First-principles data

* tetragonal Ba2HfO4 [I4/mmm, No. 139]: GGA-PBEsol elastic modulus C33 206.1 GPa, elastic modulus C44 45.03 GPa, polycrystalline Poisson's ratio ν (Hill average) 0.283, v_L (polycrystal) 5.211 km/s, polycrystalline transverse sound velocity 2.868 km/s, θ_D^el 374.8 K
* orthorhombic Zr2Ag2Ga3Sn [Fmmm, No. 69]: SevenNet-0 (machine-learned potential) (remark: doubtful: it relaxed to a cell whose proportions differ from the given one's by over 8%; without LO-TO splitting) top zone-centre optical mode 204 1/cm
* cubic Li3ReH6 [Fm-3m, No. 225]: SCAN+rVV10 total magnetic moment per atom 0.2 μB per atom
* Na2CdBr4 [Cmmm], -2.25% uniaxial strain along [001]: HSE E_onset (α = 10 μm⁻¹) 5.355 eV, 589 nm reflectivity 7.755 %, 589 nm refractive index 1.772, extinction coefficient k at 589 nm 0.000, 193 nm refractive index 2.168, extinction coefficient k at 193 nm 0.524
* ilmenite-type MnGeO3, biaxially strained by -1% in the (0001) plane: r²SCAN highest spin moment of any atom 4.499 μB, energy difference ΔE with respect to the unstrained lattice 2.856 meV/atom, avg. in-plane stress (+ = tension) -4.139 GPa; vs experimental value: MnGeO3 (R-3): ordered moment = 4.6 μB (for Mn, at 4.2 K, by neutron diffraction, on a powder)
* tetragonal Tl2ZnSnSe4 [I-42m, No. 121]: r²SCAN (remark: without LO-TO splitting) top zone-centre optical mode 249 1/cm
* La3Sc2In2N7 [I4/mmm]: PET-OMat-S (machine-learned potential) (remark: without LO-TO splitting) top zone-centre optical mode 623 1/cm
* triclinic C18H10F3NO6S4 [P-1, No. 2], at p = 1 GPa: rVV10 (remark: doubtful) electron effective mass m* 6.18 m₀
* hexagonal CaMgPH [P6_3mc, No. 186]: MS-B86bl reciprocal of the direction-averaged inverse hole effective mass 0.547 m₀
* trigonal Ni5Cu7 [P3m1, No. 156]: GGA-PBEsol cell volume per atom 11 Å^3/atom
* CsCl-type TiRu: r²SCAN-L DOS within ~0.2 eV of E_F 0.259 states/eV per atom, average band velocity magnitude at E_F 6.538 10⁵ m/s
* HfSnTeS3, sheet: r²SCAN avg. NN distance r_NN 2.582 angstrom, geometric thickness (center to center of the outermost atoms) 3.361 angstrom, lattice constant a 3.688 angstrom, lattice constant b 6.631 angstrom, average of the 4 shortest interatomic distances from the Hf site 2.517 angstrom